Computed values

With DFT (r2SCAN), we obtain for a 2D slab of Ga2SeTe2 (on the lattice of Sb2SeTe2) a density of electronic states g(E) within roughly 0.2 eV on either side of the Fermi level of 0.551 states/eV per atom.

Calculations on Hg2SeTe (R-3m) (on the lattice of Cd2SeTe) with DFT-PBE yield a density of electronic states g(E) within roughly 0.2 eV on either side of the Fermi level of 0.602 states/eV per atom and an avg. Fermi velocity vF of 5.996 10⁵ m/s.

With vdW-DF-cx, we obtain for TaMnRuAl (F-43m) (-1% biaxial strain in the (001) plane) a density of electronic states g(E) within roughly 0.2 eV on either side of the Fermi level of 0.850 states/eV per atom, an avg. Fermi velocity vF of 2.282 10⁵ m/s, a DOS spin polarization near EF of -73.48 %, a maximum site-projected spin moment of 0.856 μB, an energy relative to the unstrained structure of 3.292 meV per atom and an average in-plane stress (σxx + σyy)/2 (tensile > 0) of -3.786 GPa.

Calculations on Ge4SiC3 (P3m1) (at 1.5 GPa) with DFT (r2SCAN) yield a density of electronic states g(E) within roughly 0.2 eV on either side of the Fermi level of 0.316 states/eV per atom.

Calculations on Pt7Li (Fm-3m) (on the lattice of Pt7Cu) with r²SCAN+SOC yield a density of electronic states g(E) within roughly 0.2 eV on either side of the Fermi level of 1.104 states/eV per atom.

With optB88-vdW, we obtain for PdHg2Zn (Pmm2) (-1.5% biaxial strain in the (001) plane) a density of electronic states g(E) within roughly 0.2 eV on either side of the Fermi level of 0.370 states/eV per atom and an average in-plane stress (σxx + σyy)/2 (tensile > 0) of -1.234 GPa.

With DFT-PBEsol, we obtain for MoRu3 (Imm2) (-0.75% uniaxial strain along [001]) a density of electronic states g(E) within roughly 0.2 eV on either side of the Fermi level of 0.841 states/eV per atom, an avg. Fermi velocity vF of 4.946 10⁵ m/s, an energy relative to the unstrained structure of 1.176 meV per atom and a longitudinal stress in uniaxial tension (+) or compression (−) of -3.462 GPa.

With DFT-PBE, we obtain for InBi (Immm) (-1% uniaxial strain along [100]) a density of electronic states g(E) within roughly 0.2 eV on either side of the Fermi level of 0.446 states/eV per atom and an avg. Fermi velocity vF of 11.68 10⁵ m/s.

Calculations on TiCo2Al (P4/mmm) (+2% biaxial strain in the (001) plane) with LAK (remark: doubtful) yield a density of electronic states g(E) within roughly 0.2 eV on either side of the Fermi level of 0.336 states/eV per atom, an avg. Fermi velocity vF of 4.734 10⁵ m/s, a DOS spin polarization near EF of 65.95 % and a maximum site-projected spin moment of 1.066 μB. Measurements on unstrained TiCo2Al (Fm-3m) find an ordered moment of 0.35 μB (for Co).

Calculations on CuGaO2 (Cmc21) with DFT-PBE yield a density of electronic states g(E) within roughly 0.2 eV on either side of the Fermi level of 0.380 states/eV per atom.

Calculations on TiSi (Cmmm) (-2% uniaxial strain along [100]) with rSCAN yield a density of electronic states g(E) within roughly 0.2 eV on either side of the Fermi level of 0.547 states/eV per atom.

Calculations on Pt (Fm-3m) with PW91 yield a density of electronic states g(E) within roughly 0.2 eV on either side of the Fermi level of 1.901 states/eV per atom and an avg. Fermi velocity vF of 3.984 10⁵ m/s.

Calculations on Pb2ZrNbO6 (P4/mmm) (+1.2% uniaxial strain along [100]) with DFT-PBE yield a density of electronic states g(E) within roughly 0.2 eV on either side of the Fermi level of 0.398 states/eV per atom.

With DFT-PBEsol, we obtain for antiperovskite Cr3GaN (+2% biaxial strain in the (001) plane) a density of electronic states g(E) within roughly 0.2 eV on either side of the Fermi level of 1.037 states/eV per atom, an energy relative to the unstrained structure of 14.09 meV per atom and an average in-plane stress (σxx + σyy)/2 (tensile > 0) of 10.29 GPa.

With DFT-PBEsol, we obtain for ScAuGa (P63mc) (+0.8% biaxial strain in the (0001) plane) a density of electronic states g(E) within roughly 0.2 eV on either side of the Fermi level of 0.693 states/eV per atom.

Calculations on Ru2CoSn (Fm-3m) with DFT-PBEsol yield a density of electronic states g(E) within roughly 0.2 eV on either side of the Fermi level of 1.589 states/eV per atom, an avg. Fermi velocity vF of 2.055 10⁵ m/s, a DOS spin polarization near EF of -25.32 %, a Hill-averaged shear modulus GH of 74.05 GPa, a VRH Young's modulus of 199.5 GPa and a c11 of 281.7 GPa.

Calculations on a sheet of PbGeS2Se2 (+0.8% biaxial strain in its plane) with DFT-PBEsol yield a density of electronic states g(E) within roughly 0.2 eV on either side of the Fermi level of 0.262 states/eV per atom.

Calculations on Nb4ZrN5 (R-3m) (at 6 GPa) with DFT (LDA) yield a density of electronic states g(E) within roughly 0.2 eV on either side of the Fermi level of 0.414 states/eV per atom.

With r²SCAN+SOC, we obtain for a 2D slab of LuTe3 a density of electronic states g(E) within roughly 0.2 eV on either side of the Fermi level of 0.306 states/eV per atom.

With DFT-PBE, we obtain for TiTa2Nb2N5 (C2/m) (+3% biaxial strain in the (010) plane) a density of electronic states g(E) within roughly 0.2 eV on either side of the Fermi level of 0.365 states/eV per atom.

Calculations on Co2Au2In3Al3 (Pm) (+2.4% biaxial strain in the (001) plane, other dimensions held) with DFT-PBE (remark: doubtful) yield a density of electronic states g(E) within roughly 0.2 eV on either side of the Fermi level of 0.362 states/eV per atom.

With r²SCAN+SOC, we obtain for LaGeSi (I-4m2) a density of electronic states g(E) within roughly 0.2 eV on either side of the Fermi level of 0.410 states/eV per atom.

With DFT-PBE, we obtain for W4MoN5 (P-6m2) (+3% uniaxial strain along [0001]) a density of electronic states g(E) within roughly 0.2 eV on either side of the Fermi level of 0.569 states/eV per atom.

Calculations on AlTaCSi (R3m) with DFT-PBE yield a density of electronic states g(E) within roughly 0.2 eV on either side of the Fermi level of 0.269 states/eV per atom and an avg. Fermi velocity vF of 6.362 10⁵ m/s.

With revPBE, we obtain for ZrHfSi4 (F222) a density of electronic states g(E) within roughly 0.2 eV on either side of the Fermi level of 0.318 states/eV per atom.

Calculations on Hf2Pb3C3Sn2 (R3m) with DFT-PBE yield a density of electronic states g(E) within roughly 0.2 eV on either side of the Fermi level of 0.525 states/eV per atom.

Calculations on FeNiO3 (R-3) with DFT-PBEsol yield a density of electronic states g(E) within roughly 0.2 eV on either side of the Fermi level of 0.683 states/eV per atom and a maximum site-projected spin moment of 1.296 μB.

With DFT-PBE, we obtain for HfNb3C2N2 (P-6m2) (on the lattice of TiNb3C2N2) a density of electronic states g(E) within roughly 0.2 eV on either side of the Fermi level of 0.331 states/eV per atom, a Hill-averaged shear modulus GH of 168.8 GPa, a VRH Young's modulus of 436.1 GPa, a c11 of 619.4 GPa, a c12 of 222.2 GPa and a c13 of 196.0 GPa.

Calculations on TaTiRu2 (P4/mmm) with DFT (r2SCAN) (remark: doubtful) yield a density of electronic states g(E) within roughly 0.2 eV on either side of the Fermi level of 0.793 states/eV per atom.

With r²SCAN+SOC, we obtain for Th2Pd (I4/mcm) a density of electronic states g(E) within roughly 0.2 eV on either side of the Fermi level of 0.990 states/eV per atom.

Calculations on AuVOSe (Pmm2) with WC yield a density of electronic states g(E) within roughly 0.2 eV on either side of the Fermi level of 0.591 states/eV per atom, an avg. Fermi velocity vF of 3.171 10⁵ m/s, a DOS spin polarization near EF of 31.62 % and a maximum site-projected spin moment of 0.718 μB.

Calculations on delta-TiH2 (+2.4% uniaxial strain along [111], other dimensions held) with DFT (LDA) yield a density of electronic states g(E) within roughly 0.2 eV on either side of the Fermi level of 0.566 states/eV per atom, an avg. Fermi velocity vF of 1.836 10⁵ m/s, an energy relative to the unstrained structure of 1.575 meV per atom and a longitudinal stress in uniaxial tension (+) or compression (−) of 3.515 GPa.